## cubic strontium ferrate(IV), sulfur incorporated on the oxygen sublattice (S_O), 1/24 substitution
r²SCAN-L results
D(E) averaged from about 0.4 eV below to about 0.4 eV above EF: 0.268 states/eV per atom
spin polarisation of the electronic states near the Fermi level: -33.75 %
total spin moment per cell: 28.2 Bohr magnetons
largest atomic spin magnetic moment: 2.929 Bohr magnetons

## Ba2PtCu (R3m), (11-20) surface, 8.9 Å film
r²SCAN+SOC results
D(E) averaged from about 0.2 eV below to about 0.2 eV above EF: 0.768 states/eV per atom

## Co2Ir2Ru (P-3m1, No. 164)
OFR2 results
D(E) averaged from about 0.2 eV below to about 0.2 eV above EF: 0.897 states/eV per atom
spin polarisation of the electronic states near the Fermi level: -11.61 %
largest atomic spin magnetic moment: 1.732 Bohr magnetons

## W5Ti2 (Fmmm, No. 69)
GGA-PBEsol results
D(E) averaged from about 0.4 eV below to about 0.4 eV above EF: 0.830 states/eV per atom

## In4GeS3 (I4/mmm, No. 139), neutral indium vacancy (V_In) (next to 2 Ge and 4 S), 32-atom host supercell
r²SCAN results
D(E) averaged from about 0.4 eV below to about 0.4 eV above EF: 0.209 states/eV per atom

## ε-FeSi (P213), (001) surface, 4.4 Å film
HSE results
calculated bandgap energy: 0.00 eV
experiment: bulk FeSi (P213): band gap 0.06 eV (electrical transport)

## AlNi2V (P4/mmm, No. 123), (110)-oriented surface, 3.7 Å slab
GGA-PBEsol results
D(E) averaged from about 0.2 eV below to about 0.2 eV above EF: 1.074 states/eV per atom
spin polarisation of the electronic states near the Fermi level: 6.57 %
largest atomic spin magnetic moment: 0.575 Bohr magnetons

## V2PbSrBaO8 (R3m, No. 160)
HSE results
density: 5.572 g/cm3
⟨dNN⟩: 1.873 Å
a: 5.714 Å
lattice parameter c: 20.93 Å
mean interatomic distance between barium and its 10 nearest neighbouring atoms: 2.859 Å
mean interatomic distance between lead and its 10 nearest neighbouring atoms: 2.861 Å

## calcium nitride bromide (R-3m, No. 166), neutral nitrogen vacancy (V_N), 28-atom cell, μi = μi(pure element)
PET-OMat-S (machine-learned potential) results
formation energy: 3.28 eV

## Ta2Zn3O8 (C2/c, No. 15), hydrogen incorporated on the oxygen sublattice (H_O) (site 3 of 4), 1/16 substitution
GGA-PBEsol results
total spin moment per cell: 1 Bohr magnetons
largest atomic spin magnetic moment: 0.163 Bohr magnetons

## Au8Nb (I4/mmm, No. 139)
PET-OMAD-S (machine-learned potential) results
stiffness matrix element C44: 37.99 GPa
highest phonon frequency at q = 0 for the cell used in the calculation: 160.7 cm⁻¹
Voigt-Reuss-Hill Poisson ratio ν_VRH: 0.434
polycrystalline P-wave velocity: 3.295 km/s
transverse elastic wave velocity in the polycrystal: 1.125 km/s
Debye temperature from elastic wave velocities: 148.1 K

## tantalum pentoxide (C2/m, No. 12)
HSE results
bulk modulus K: 73 GPa

## Mo2BaO6 (C2/m, No. 12)
GGA-PBEsol results
heat of formation: -2.38 eV atom⁻¹

## PdPtHfSc (F-43m, No. 216), neutral scandium vacancy (V_Sc), 32-atom cell, μi = μi(pure element)
HSE results
remark: doubtful: it includes the strain energy of another functional's geometry
formation energy: 2.10 eV

## cubic cadmium sulfide (F-43m, No. 216), calcium incorporated on the cadmium sublattice (Ca_Cd), 1/16 substitution
HSE results
a: 5.911 Å
average bond length at the dopant site (4 nearest neighbors): 2.691 Å
atomic volume change ΔΩ/Ω0: 1.271 %

## BiInAuNi3 (P3m1, No. 156), (11-20)-oriented surface, 6.6 Å slab
r²SCAN+rVV10 results
surface formation energy: 1.09 J/m^2